Simulation summary

Q: What does HSE give for a free-standing 2D crystal of Be<sub>2</sub>PI (R3m, No. 160) (3 layers) (remark: doubtful)?
A: The ionization energy is 5.66 eV.

Task: estimate the GGA-PBE result for a sheet of Cd2MgZnCl8.
Answer: ionization energy 7.96 eV

Task: estimate the PBE+D3(BJ) result for the (010) surface of Al<sub>3</sub>GaP<sub>4</sub> (Cm, No. 8) (9.6 Å film).
Answer: ionization energy 5.62 eV

Q: What does HSE06@PBE give for the (100) surface of t-ZrO<sub>2</sub> (3.6 Å film)?
A: The ionization energy is 7.27 eV.

Task: estimate the GGA-PBEsol result for the (010) surface of Sc<sub>3</sub>InAlN<sub>5</sub> (Imm2, No. 44) (4.5 Å film).
Answer: ionization energy 4.01 eV

Task: estimate the r²SCAN result for the (11-20) surface of Cd<sub>2</sub>PI (R3m, No. 160) (8.7 Å film).
Answer: ionization energy 5.49 eV

Task: estimate the GGA-PBE result for the (11-20) surface of Ga2Al3As4Sb (R3m) (8.3 Å film).
Answer: ionization energy 5.07 eV

Task: estimate the PBE+D3(BJ) result for a free-standing 2D crystal of 3R-WS<sub>2</sub> (R3m, No. 160) (2 layers) (remark: doubtful).
Answer: ionization energy 5.28 eV
Measurements on WS2 (R3m) find an ionisation energy of 5.74 eV (film, 1 layer).

Q: What does GGA-PBEsol give for the (11-20) surface of ferroelectric LiNbO<sub>3</sub> (R3c, No. 161) (5.1 Å film)?
A: The ionization energy is 6.37 eV.

Task: estimate the PBE+D3(BJ) result for the (100) surface of LaAlTe<sub>3</sub> (I-4m2, No. 119) (4.4 Å film).
Answer: ionization energy 4.56 eV

Task: estimate the GGA-PBEsol result for the (11-20) surface of Al<sub>2</sub>AsSb (R3m, No. 160) (10.6 Å film).
Answer: ionization energy 5.01 eV

Task: estimate the r²SCAN result for the (10-10) surface of wurtzite MgTe (11.9 Å film).
Answer: ionization energy 6.14 eV

Task: estimate the GGA-PBEsol result for the (110) surface of AlTaO<sub>4</sub> (I4<sub>1</sub>md, No. 109) (9.2 Å film).
Answer: ionization energy 7.99 eV

Q: What does PBE+D3(BJ) give for a free-standing 2D crystal of SiSSe (P3m1, No. 156) (1 layer) (remark: doubtful)?
A: The ionization energy is 5.89 eV.

Q: What does HSE give for a sheet of InTe (P63/mmc) (1 layer)?
A: The ionization energy is 5.86 eV.

Task: estimate the r²SCAN result for the (111) surface of C (Fd-3m) (4.1 Å film, hydrogen-capped).
Answer: ionization energy 4.14 eV

Task: estimate the HSE06@PBE result for the (11-20) surface of Ga<sub>2</sub>AlAs<sub>3</sub> (P3m1, No. 156) (4.0 Å film).
Answer: ionization energy 5.77 eV

Task: estimate the HSE06+D3(BJ) result for a neutral Te vacancy (site 1 of 3) in a sheet of Bi4SeTe5 (20-atom cell) (remark: doubtful).
Answer: ionization energy 5.08 eV

Q: What does PBE0@PBE give for the (101) surface of Bi<sub>2</sub>O<sub>2</sub>Se (I4/mmm, No. 139) (11.1 Å film)?
A: The ionization energy is 5.50 eV.
In the lab, Bi2O2Se (I4/mmm) shows an ionisation energy of 5.1 eV (n-type, valence band level).

Q: What does GGA-PBEsol give for a free-standing 2D crystal of InSb<sub>3</sub>Se<sub>3</sub>Te<sub>3</sub> (remark: doubtful)?
A: The ionization energy is 5.33 eV.

Q: What does GGA-PBE give for the (11-20) surface of BeZnS<sub>2</sub> (R3m, No. 160) (5.4 Å film)?
A: The ionization energy is 6.26 eV.

Task: estimate the GGA-PBEsol result for a sheet of TiPt2S2Se4 (remark: doubtful).
Answer: ionization energy 5.46 eV

Task: estimate the DFT-LDA result for a sheet of 1T-HfSe2 (P-3m1) (4 layers).
Answer: ionization energy 5.66 eV

Task: estimate the DFT-LDA result for the (100) surface of Si<sub>2</sub>CGe (Pmn2<sub>1</sub>, No. 31) (6.8 Å film).
Answer: ionization energy 4.94 eV

Task: estimate the GGA-PBEsol result for a free-standing 2D crystal of InS.
Answer: ionization energy 5.75 eV

Q: What does HSE give for the (100) surface of GeSc<sub>2</sub>Te<sub>4</sub> (I-4m2, No. 119) (5.8 Å film)?
A: The ionization energy is 5.16 eV.

Q: What does PBE+rVV10L give for the (001) surface of pyrite-type CdS2 (Pa-3) (15.7 Å film)?
A: The ionization energy is 4.97 eV.

Q: What does GGA-PBE give for the (110) surface of antifluorite Na<sub>2</sub>Se (Fm-3m, No. 225) (14.5 Å film)?
A: The ionization energy is 4.61 eV.

Q: What does GGA-PBEsol give for the (010) surface of SnSi<sub>3</sub> (Fmm2, No. 42) (4.8 Å film, hydrogen-capped)?
A: The ionization energy is 5.00 eV.

Task: estimate the DFT-LDA result for the (100) surface of anhydrite (CaSO4) (Cmcm) (10.5 Å film).
Answer: ionization energy 7.73 eV

Q: What does HSE give for the (100) surface of γ-P<sub>3</sub>N<sub>5</sub> (Imm2, No. 44) (5.2 Å film)?
A: The ionization energy is 6.79 eV.

Task: estimate the DFT-LDA result for a free-standing 2D crystal of W<sub>2</sub>SSe<sub>3</sub> (Pmc2<sub>1</sub>, No. 26) (2 layers) (remark: doubtful).
Answer: ionization energy 5.55 eV